Simulation summary

Calculations on Fe2AlB2 MAB phase (+1.8% [100]/[001] shear strain) with PBEsol yield a D(E) averaged from about 0.2 eV below to about 0.2 eV above E_F of 0.508 states/eV per atom, a spin polarization ratio near the Fermi energy of -11.35 %, a maximum site-projected spin moment of 1.208 μ_B, a strain energy E_s of 1.683 meV atom⁻¹ and a τ_shear of 3.361 GPa. Experiment gives unstrained Fe2AlB2 (Cmmm) an ordered moment of 1.22 μB (for Fe, 5 K, SQUID saturation magnetization per Fe atom).

With HISS, we obtain for ScO2 [I4_1/amd] a calculated E_gap of 0.00 eV.

With vdW-DF-cx, we obtain for SbOBr [P4/nmm] (+4.5% biaxial (001) strain at constant perpendicular cell length) (remark: doubtful: it relaxed to a cell whose proportions differ from the given one's by over 8%) a hole eff. mass (directional harmonic avg.) of 0.985 m_0, a strain energy E_s of 41.84 meV atom⁻¹ and an average in-plane stress (tensile positive) of 6.668 GPa.

Calculations on Pb2Si2CGe3 [Cmm2] with r²SCAN yield a volume per atom of 22.8 Å³/atom.

Calculations on In2SSe2 [Immm] (same cell size and shape as Sc2SSe2) with PBEsol yield a calculated E_gap of 0.00 eV.

With rVV10, we obtain for C18H18Br2N2O2 [P-1] (at 1 GPa) a volume per atom of 9.4 Å³/atom. Experimentally, C18H18Br2N2O2 (P-1) at ambient pressure has a volume of 10.70 Å³/atom (296 K, diffraction).

Calculations on Cs2BaZn2Te4 [C2/m] with SevenNet-0+D3(BJ) (machine-learned potential) (remark: without LO-TO splitting) yield a top zone-centre optical mode of 164 cm^-1.

With r²SCAN, we obtain for NiRhPdGa [F-43m] a volume per atom of 13.3 Å³/atom.